Simulation summary

Cu2O (Pn-3m), +0.5% biaxial strain in the (001) plane
functional: PET-OMAD-S (machine-learned potential)
volume: 12.6 A^3/atom
measured: unstrained Cu2O (Pn-3m): volume = 12.96 Å³/atom (diffraction)

delta-TiH2, biaxially strained by -4.5% in the (001) plane
functional: DFT (LDA)
volume: 6.7 A^3/atom
measured: unstrained TiH2 (Fm-3m): volume = 7.25 Å³/atom (diffraction)

RuSe2 (Pa-3), at 3 GPa
functional: PET-OMAD-S (machine-learned potential)
volume: 16.9 A^3/atom
measured: RuSe2 (Pa-3) at ambient pressure: volume = 17.42 Å³/atom (diffraction)

Ge3Si (P3m1), -3% biaxial strain in the (0001) plane
functional: Tersoff (force field)
volume: 20.9 A^3/atom

rhombohedral Al4C3 (R-3m), -0.5% biaxial strain in the (0001) plane
functional: MACE-MPA-0 (machine-learned potential)
volume: 11.6 A^3/atom
measured: unstrained Al4C3 (R-3m): volume = 11.42 Å³/atom (diffraction)

ScGaN2 (P3m1)
functional: DFT-PBEsol
volume: 12.8 A^3/atom

hexagonal InGaO3 (P63/mmc), +0.8% uniaxial strain along [0001]
functional: DFT-PBEsol
volume: 11.6 A^3/atom
measured: unstrained InGaO3 (P63/mmc): volume = 11.42 Å³/atom (diffraction)

kotulskite (PdTe) (P63/mmc)
functional: optB88-vdW
volume: 22.8 A^3/atom
measured: volume = 21.17 Å³/atom (diffraction)

alpha-GeTe, biaxially strained by -2.4% in the (0001) plane
functional: DFT-PBEsol
volume: 25.5 A^3/atom
measured: unstrained GeTe (Fm-3m): volume = 26.81 Å³/atom (diffraction)

Zr3Al (Pm-3m)
functional: revPBE
volume: 21.3 A^3/atom
measured: volume = 21.18 Å³/atom (diffraction)

LaCl3 (Fm-3m)
functional: DFT-PBE
volume: 22.7 A^3/atom

chalcopyrite CdSiAs2 (I-42d)
functional: DFT-PBE
volume: 24.8 A^3/atom

Ir2RhPt (I4/mmm)
functional: DFT-PBE
volume: 14.6 A^3/atom

antifluorite Na2S
functional: PET-OMat-S (machine-learned potential)
volume: 23.6 A^3/atom
measured: volume = 23.39 Å³/atom (diffraction)

Mg3Sb2 (P-3m1), -1% uniaxial strain along [11-20]
functional: DFT-PBEsol
volume: 25.7 A^3/atom
measured: unstrained Mg3Sb2 (P-3m1): volume = 26.18 Å³/atom (diffraction)

Al2PAs (P3m1), biaxially strained by -1.2% in the (11-20) plane
functional: DFT-r2SCAN
volume: 21.4 A^3/atom

rhombohedral KNbO3 (R3m), pressure: 2 GPa
functional: WC
volume: 12.7 A^3/atom
measured: KNbO3 (P4mm) at ambient pressure: volume = 12.98 Å³/atom (diffraction)

Mg2H3F (Imma)
functional: DFT-PBE
volume: 10.6 A^3/atom

Zn2STe (P3m1), -2% biaxial strain in the (0001) plane
functional: MACE-MPA-0+D3(BJ) (machine-learned potential)
volume: 23.1 A^3/atom

NaLi2Sb (Fm-3m)
functional: r²SCAN+D3(BJ)
volume: 19.1 A^3/atom

TiSiC2 (P3m1), -1% uniaxial deformation along [1-100]
functional: MACE-MPA-0 (machine-learned potential)
volume: 11.7 A^3/atom

C (Fd-3m), -1% biaxial strain in the (001) plane
functional: DFT-PBE
volume: 5.6 A^3/atom
measured: unstrained C (Fd-3m): volume = 5.67 Å³/atom (323 K, diffraction)

WMoCuAl5 (P4/mmm)
functional: EAM (force field)
volume: 16.2 A^3/atom

SrGaSiH (P3m1)
functional: DFT-PBE
volume: 19.0 A^3/atom
measured: volume = 19.00 Å³/atom (diffraction)

AlNbC2 (R-3m)
functional: DFT-PBEsol
volume: 10.3 A^3/atom

fergusonite LaNbO4 (C2/c)
functional: DFT-PBEsol
volume: 13.5 A^3/atom
measured: volume = 13.85 Å³/atom (diffraction)

BeZnS2 (P3m1)
functional: rSCAN
volume: 16.9 A^3/atom

wurtzite ZnO (P63mc), biaxially strained by -1.5% in the (0001) plane
functional: Tersoff (force field)
volume: 11.6 A^3/atom
measured: unstrained ZnO (P63mc): volume = 11.90 Å³/atom (293 K, diffraction)

RuSi (P63/mmc)
functional: DFT-r2SCAN
volume: 14.1 A^3/atom

cubic Li2S
functional: PET-OMAD-S (machine-learned potential)
volume: 15.0 A^3/atom
measured: volume = 15.62 Å³/atom (diffraction)

BaCaS2 (P4/mmm)
functional: DFT-PBEsol
volume: 27.7 A^3/atom

YCd (Pm-3m)
functional: PET-OMAD-S (machine-learned potential)
volume: 25.1 A^3/atom
measured: volume = 25.72 Å³/atom (diffraction)